Simulation summary

Compound & Space group & System & experiment & Theory & Remark & Result \\
\hline
antifluorite Rb$_2$S & Fm-3m & -3% biaxial strain in the (001) plane & - & DFT (LDA) & - & static dielectric constant 6 \\
LiAgSb$_2$O$_6$ & R32 & - & - & MACE-MPA-0 (machine-learned potential) & - & formation energy -1.4 eV per atom \\
PtPdSe$_4$ & P2$_1$/c & - & - & rev-vdW-DF2 & - & shortest distance from Se to its first shell of neighbours 2.440 Å; longest distance from Se to its first shell of neighbours 2.478 Å \\
Sc6InAlN8 & P-42m & - & - & DFT-r2SCAN & - & hole mass (harmonic mean over directions) 3.129 m_e \\
NiCuZn$_2$ & Pmmm & - & - & DFT-PBE & without LO-TO splitting & highest zone-center phonon 229 cm⁻¹ \\
AlN & P6$_3$/mmc & -0.75% uniaxial strain along [11-20] & AlN (F-43m): highest zone-centre phonon 646 cm⁻¹ (film, infrared spectroscopic ellipsometry) & PBEsol+D3 & without LO-TO splitting & highest zone-center phonon 798 cm⁻¹ \\
HgZn$_4$Se$_4$Te & Imm2 & +2.4% biaxial strain in the (001) plane, other dimensions held & - & DFT-HSE06 & - & calculated band gap 1.2 eV \\
α-TiO & C2/m & - & volume 10.80 Å³/atom (diffraction) & DFT-PBEsol & - & volume 10 Å³ per atom \\
Cd$_4$MgSe$_2$Te$_3$ & Imm2 & - & - & PET-OMAD-S (machine-learned potential) & - & formation energy -0.5 eV per atom \\
PdPtNi & P3m1 & - & - & EAM (force field) & - & bulk modulus 213 GPa \\
SrCaTi2O6 & P4/mmm & at 8 GPa & - & DFT-r2SCAN & - & volume 11 Å³ per atom \\
Zn$_7$Se$_2$Te$_5$ & R3m & - & - & revTPSS & - & hole mass (harmonic mean over directions) 0.238 m_e \\